Calculated properties

Calculations on a (100)-oriented tetragonal Be<sub>2</sub>SnGeP<sub>4</sub> surface (No. 82) (5.3 Å film) with vdW-DF2 (remark: doubtful: the cells may differ in a second way, such as a distortion that only some of them made, so their differences needn't come from the stated change) yield a calculated electronic band gap of 0.31 eV.

Calculations on a (110)-oriented half-Heusler ThRhSb surface (4.7 Å film) with r²SCAN yield a calculated electronic band gap of 0.66 eV.

With r²SCAN, we obtain for orthorhombic Mo<sub>2</sub>C (molybdenum carbide) (No. 60) a calculated electronic band gap of 0.00 eV. Experiment gives it a band gap of 0 eV (a metal, no gap).

Calculations on Ni3AgSn2Sb (Cm) with HSE yield a calculated electronic band gap of 0.00 eV.